Calculations on Pd2Ni2SiGe3 (space group Pm) (-1.5% biaxial strain in the (001) plane) with GGA-PBEsol yield a density of states within about 0.2 eV of the Fermi level of 0.315 states/eV per atom, an energy relative to the unstrained cell of 4.442 meV/atom and a mean in-plane stress, positive in tension of -3.315 GPa.
With GGA-PBE, we obtain for zinc telluride (ZnTe) (space group P6₃/mmc, hexagonal) a density of states within about 0.2 eV of the Fermi level of 0.270 states/eV per atom and a mean Fermi velocity of 5.603 10⁵ m/s.
Calculations on Ti4VCN4 (space group R3m) (+1% uniaxial strain along [0001]) with optB88-vdW yield a density of states within about 0.2 eV of the Fermi level of 0.482 states/eV per atom.
Calculations on Sn₃Ge (space group P4̄m2, tetragonal) with GGA-PBE yield a density of states within about 0.2 eV of the Fermi level of 0.095 states/eV per atom.
Calculations on cubic SrNbO₃ with LDA yield a density of states within about 0.2 eV of the Fermi level of 0.233 states/eV per atom.
Calculations on Zr2Ga6C (space group Fm-3m) (on the lattice of Ti2Ga6C) with LDA yield a density of states within about 0.2 eV of the Fermi level of 0.560 states/eV per atom.
Calculations on tantalum phosphide (TaP) (space group P6̄m2, hexagonal) (in the MoP lattice) with RPBE yield a density of states within about 0.2 eV of the Fermi level of 0.152 states/eV per atom and a mean Fermi velocity of 4.498 10⁵ m/s.
Calculations on RbNb₂O₅ (space group Cmmm, orthorhombic) (under biaxial strain of -2.25% in the (001) plane) with r²SCAN yield a density of states within about 0.2 eV of the Fermi level of 0.188 states/eV per atom and a mean in-plane stress, positive in tension of -11.46 GPa.
Calculations on HfVNb₂N₄ (space group Pmm2, orthorhombic) (in the HfTiNb₂N₄ lattice) with GGA-PBEsol yield a density of states within about 0.2 eV of the Fermi level of 0.416 states/eV per atom.
Calculations on SbVP₂Cl₂ (space group P6̄m2, hexagonal) with PBE+D3(BJ) yield a density of states within about 0.2 eV of the Fermi level of 0.519 states/eV per atom and a spin polarisation near the Fermi level of -3.76 %.
With AM05, we obtain for bcc cobalt a density of states within about 0.2 eV of the Fermi level of 1.565 states/eV per atom, a mean Fermi velocity of 2.996 10⁵ m/s, a spin polarisation near the Fermi level of -81.51 %, a largest spin moment on one atom of 1.720 μB and an energy relative to the hcp structure of 123.6 meV/atom. When Co (Im-3m) is measured, the ordered moment is 1.7 μB (film, for Co).
With AM05, we obtain for PtPdGe₂ (space group Pmn2₁, orthorhombic) a density of states within about 0.2 eV of the Fermi level of 0.279 states/eV per atom.
With rev-vdW-DF2, we obtain for Ge₂SbGaTe₅ (space group P3m1, trigonal) (under biaxial strain of +3% in the (0001) plane) (remark: doubtful) a density of states within about 0.2 eV of the Fermi level of 0.226 states/eV per atom.
Calculations on TaWCrP₃ (space group P3m1, trigonal) (in the TaWMoP₃ lattice) with GGA-PBE yield a density of states within about 0.2 eV of the Fermi level of 0.602 states/eV per atom.
Calculations on HfZr₂WC₄ (space group Cm, monoclinic) (-0.5% uniaxial strain parallel to [001]) with GGA-PBEsol yield a density of states within about 0.2 eV of the Fermi level of 0.295 states/eV per atom, an energy relative to the unstrained cell of 0.468 meV/atom and a uniaxial stress, positive in tension of -2.289 GPa.
Calculations on Ru₃Ir₂Co (space group P3̄m1, trigonal) with r²SCAN yield a density of states within about 0.2 eV of the Fermi level of 0.978 states/eV per atom, a spin polarisation near the Fermi level of -6.44 % and a largest spin moment on one atom of 1.896 μB.
Calculations on HfZrSe₂Te₂ (space group P2/m, monoclinic) (+2.4% uniaxial strain parallel to [001]) with rVV10 yield a density of states within about 0.2 eV of the Fermi level of 0.164 states/eV per atom, an energy relative to the unstrained cell of 3.929 meV/atom and a uniaxial stress, positive in tension of 1.843 GPa.
Calculations on HgBa₂CuO₄ (space group P4/mmm, tetragonal) (under biaxial strain of -3% in the (001) plane) with LDA yield a density of states within about 0.2 eV of the Fermi level of 0.143 states/eV per atom, an energy relative to the unstrained cell of 19.82 meV/atom and a mean in-plane stress, positive in tension of -6.293 GPa.
With optB88-vdW, we obtain for AgCu2Sn (space group Amm2) (-0.75% biaxial strain in the (100) plane) a density of states within about 0.2 eV of the Fermi level of 0.275 states/eV per atom, an energy relative to the unstrained cell of 1.432 meV/atom and a mean in-plane stress, positive in tension of -0.836 GPa.
With RPBE, we obtain for zirconium disulfide (ZrS₂) (space group Fm3̄m, cubic) (remark: doubtful) a density of states within about 0.2 eV of the Fermi level of 0.138 states/eV per atom.
Calculations on Co₅Ni₂Cu (space group P3m1, trigonal) (in the Co₅Ag₂Cu lattice) with r²SCAN yield a density of states within about 0.2 eV of the Fermi level of 0.802 states/eV per atom, a spin polarisation near the Fermi level of -64.94 % and a largest spin moment on one atom of 2.059 μB.
Calculations on TiOHCl (space group Pmm2) (+1.6% biaxial strain in the (001) plane) with r²SCAN yield a density of states within about 0.2 eV of the Fermi level of 0.115 states/eV per atom, a spin polarisation near the Fermi level of 47.18 % and a largest spin moment on one atom of 1.621 μB.
Calculations on TaMo₃ (space group Pm3̄m, cubic) with GGA-PBE yield a density of states within about 0.2 eV of the Fermi level of 1.540 states/eV per atom and a mean Fermi velocity of 3.323 10⁵ m/s.
With PW91, we obtain for Ti₂CN (space group Pmm2, orthorhombic) (under biaxial strain of +2.4% in the (100) plane) a density of states within about 0.2 eV of the Fermi level of 0.746 states/eV per atom and a mean Fermi velocity of 2.173 10⁵ m/s.
With GGA-PBEsol, we obtain for niobium-germanium (Nb₃Ge) (space group Pm3̄m, cubic) a density of states within about 0.2 eV of the Fermi level of 0.920 states/eV per atom.
With GGA-PBE, we obtain for CuHfN₂ (space group P3m1, trigonal) (-4.5% uniaxial strain parallel to [0001]) a density of states within about 0.2 eV of the Fermi level of 0.864 states/eV per atom, a mean Fermi velocity of 2.530 10⁵ m/s, an energy relative to the unstrained cell of 21.87 meV/atom and a uniaxial stress, positive in tension of -12.54 GPa.
Calculations on famatinite-type Cu₃AsSe₄ with GGA-PBE yield a density of states within about 0.2 eV of the Fermi level of 0.348 states/eV per atom.
With r²SCAN, we obtain for Pd₂CuPb (space group P6̄m2, hexagonal) (at 4 GPa) a density of states within about 0.2 eV of the Fermi level of 0.520 states/eV per atom.
With GGA-PBEsol, we obtain for an isolated sheet of Ni₂SeTe (uniaxial strain εxx = -1.2%, x ∥ shortest lattice vector) a density of states within about 0.2 eV of the Fermi level of 0.899 states/eV per atom, an energy relative to the unstrained cell of 0.824 meV/atom and a uniaxial stress, positive in tension of -0.515 N/m.
Calculations on Fe4CoNi3 (space group I4/mmm) (+3% uniaxial strain along [001], other dimensions held) with GGA-PBEsol yield a density of states within about 0.2 eV of the Fermi level of 0.877 states/eV per atom, a spin polarisation near the Fermi level of -41.43 %, a largest spin moment on one atom of 2.534 μB, an energy relative to the unstrained cell of 8.186 meV/atom and a uniaxial stress, positive in tension of 8.121 GPa.
With GGA-PBE, we obtain for an isolated sheet of SbNbSe₄ (biaxial strain ε∥ = +0.75%) a density of states within about 0.2 eV of the Fermi level of 0.215 states/eV per atom, an energy relative to the unstrained cell of 1.000 meV/atom and a mean in-plane stress, positive in tension of 0.493 N/m.
Calculations on HfTa3C4 (space group Pm-3m) (+3% biaxial strain in the (111) plane, other dimensions held) with GGA-PBE yield a density of states within about 0.2 eV of the Fermi level of 0.303 states/eV per atom, an energy relative to the unstrained cell of 43.19 meV/atom and a mean in-plane stress, positive in tension of 18.88 GPa.